First-principles data

crystal, symmetry, system, measured, functional, result
FeB-type hafnium monosilicide, -, -, "density 10.27 g/cm³ (FeB type), a = 6.889, b = 3.772, c = 5.223 Å (diffraction, on the paper's own axes)", DFT-r2SCAN, ρ 10.16 g/cm^3; ⟨d_NN⟩ 2.576 Å; a 6.860 Å; lattice parameter b 3.771 Å; unit-cell parameter c 5.222 Å; average distance from the Hf site to its 7 nearest neighbors 2.744 Å
YSc6GaN8, Cmmm, -, -, DFT-HSE06, ρ 4.883 g/cm^3; ⟨d_NN⟩ 2.210 Å; a 6.350 Å; lattice parameter b 9.101 Å; unit-cell parameter c 6.359 Å; average distance from the Ga site to its 6 nearest neighbors 2.217 Å
H₂Ba₂SOI₂, Cm, -, -, r2SCAN+rVV10, ρ 4.559 g/cm^3; ⟨d_NN⟩ 2.039 Å; a 12.36 Å; lattice parameter b 4.586 Å; unit-cell parameter c 9.163 Å; conventional unit-cell parameter β 125.7 °
zinc palladium platinum silicide ZnPdPtSi₂, C2, -, -, DFT-r2SCAN, ρ 8.767 g/cm^3; ⟨d_NN⟩ 2.458 Å; avg. distance from Pt to its 9 NNs 2.604 Å; avg. distance from Pd to its 9 NNs 2.620 Å
SnSiSe₃, P2₁/c, -, -, r2SCAN+rVV10, ρ 4.625 g/cm^3; ⟨d_NN⟩ 2.363 Å; a 7.491 Å; lattice parameter b 10.91 Å; unit-cell parameter c 7.008 Å; conventional unit-cell parameter β 105.8 °
Mg₂AsN₃, Cmc2₁, -, -, DFT-r2SCAN, ρ 3.828 g/cm^3; ⟨d_NN⟩ 1.877 Å; a 9.929 Å; lattice parameter b 5.742 Å; unit-cell parameter c 5.039 Å; average distance from the As site to its 4 nearest neighbors 1.808 Å
scandium monosulfide, P6̄m2, -, ScS (Fm-3m): density 3.59 g/cm³ (pycnometry), DFT-r2SCAN, ρ 3.530 g/cm^3; ⟨d_NN⟩ 2.642 Å; a 3.522 Å; unit-cell parameter c 3.373 Å; average distance from the S site to its 6 nearest neighbors 2.642 Å
Li2AuH5, I4mm, -, -, DFT-HSE06, ρ 4.680 g/cm^3; ⟨d_NN⟩ 1.802 Å; a 4.636 Å; unit-cell parameter c 7.128 Å; average distance from the Li site to its 10 nearest neighbors 2.407 Å
Eu3Sn2Se2Te3, R3m, -, -, DFT-PBEsol, ρ 6.829 g/cm^3; ⟨d_NN⟩ 3.071 Å; a 4.381 Å; unit-cell parameter c 54.16 Å; average distance from the Eu site to its 6 nearest neighbors 3.102 Å
SbRh₃, Pm3̄m, -, -, DFT-r2SCAN, ρ 11.81 g/cm^3; ⟨d_NN⟩ 2.776 Å; a 3.926 Å; average distance from the Sb site to its 12 nearest neighbors 2.776 Å
In2TeSe, R3m, -, -, r2SCAN+D3(BJ), ρ 5.531 g/cm^3; ⟨d_NN⟩ 2.742 Å; a 4.177 Å; unit-cell parameter c 26.00 Å; average distance from the In site to its 4 nearest neighbors 2.758 Å
SrBePH, P3m1, -, -, DFT-r2SCAN, ρ 3.487 g/cm^3; ⟨d_NN⟩ 1.886 Å; a 3.897 Å; unit-cell parameter c 4.656 Å; average distance from the Sr site to its 3 nearest neighbors 2.331 Å
SrGaAlS4, P4/nbm, -, -, DFT-r2SCAN, ρ 3.140 g/cm^3; ⟨d_NN⟩ 2.402 Å; a 7.452 Å; unit-cell parameter c 5.953 Å; avg. distance from S to its 2 NNs 2.277 Å
ordered ScGa₀.₅Al₁.₅, R3̄m, -, -, DFT-r2SCAN, ρ 3.763 g/cm^3; ⟨d_NN⟩ 2.806 Å; a 5.323 Å; unit-cell parameter c 12.98 Å; average distance from the Sc site to its 16 nearest neighbors 3.151 Å
Sc-Ti compound ScTi₅, P6̄2m, -, -, DFT-r2SCAN, ρ 4.303 g/cm^3; ⟨d_NN⟩ 2.899 Å; a 5.205 Å; unit-cell parameter c 4.677 Å; average distance from the Ti site to its 12 nearest neighbors 2.954 Å
Al-Sn-Cu compound Al₃SnCu₂, Fmm2, -, -, DFT-r2SCAN, ρ 5.710 g/cm^3; ⟨d_NN⟩ 2.581 Å; a 5.061 Å; lattice parameter b 8.773 Å; unit-cell parameter c 8.562 Å; avg. distance from Al to its 15 NNs 3.003 Å
Mg-Pd-Sn compound Mg₅PdSn, P4/mmm, -, -, DFT-r2SCAN, ρ 3.910 g/cm^3; ⟨d_NN⟩ 2.812 Å; a 4.534 Å; unit-cell parameter c 7.162 Å; average distance from the Sn site to its 12 nearest neighbors 3.141 Å
Mg-Y-Ir-In compound MgYIr₂In₂, P3̄m1, -, -, DFT-r2SCAN, ρ 10.16 g/cm^3; ⟨d_NN⟩ 2.807 Å; a 4.610 Å; unit-cell parameter c 6.456 Å; average distance from the In site to its 10 nearest neighbors 2.956 Å
In₂Al₄N₃As₃, P3m1, -, -, DFT-r2SCAN, ρ 4.675 g/cm^3; ⟨d_NN⟩ 2.092 Å; a 3.714 Å; unit-cell parameter c 17.97 Å; average distance from the N site to its 4 nearest neighbors 2.131 Å
ordered Ba₀.₅Sr₀.₅Cl₂, P4/mmm, "m/n superlattice, m = 1, n = 1", -, DFT-r2SCAN, ρ 3.306 g/cm^3; ⟨d_NN⟩ 3.076 Å; a 5.059 Å; unit-cell parameter c 7.197 Å; avg. distance from Sr to its 8 NNs 3.062 Å; avg. distance from Ba to its 8 NNs 3.148 Å
ordered Hg₀.₇₅Zn₀.₂₅Se, I4̄2m, -, -, DFT-r2SCAN, ρ 7.381 g/cm^3; ⟨d_NN⟩ 2.542 Å; a 6.051 Å; unit-cell parameter c 12.08 Å; average distance from the Se site to its 4 nearest neighbors 2.622 Å
Hf-Zr-Ti-Rh compound Hf₆ZrTiRh₄, I4mm, -, -, DFT-r2SCAN, ρ 12.28 g/cm^3; ⟨d_NN⟩ 2.801 Å; a 4.574 Å; unit-cell parameter c 20.96 Å; avg. distance from Zr to its 14 NNs 3.063 Å; avg. distance from Ti to its 14 NNs 3.063 Å
Sn3ZnO4, Pm, -, -, DFT-r2SCAN, ρ 5.151 g/cm^3; a 5.644 Å; lattice parameter b 3.320 Å; conventional unit-cell parameter β 92.86 °
Hf-Pt-Pd compound Hf₂PtPd, P4/mmm, -, -, DFT-r2SCAN, ρ 15.08 g/cm^3; ⟨d_NN⟩ 2.866 Å; a 4.684 Å; unit-cell parameter c 3.306 Å; average distance from the Hf site to its 12 nearest neighbors 3.014 Å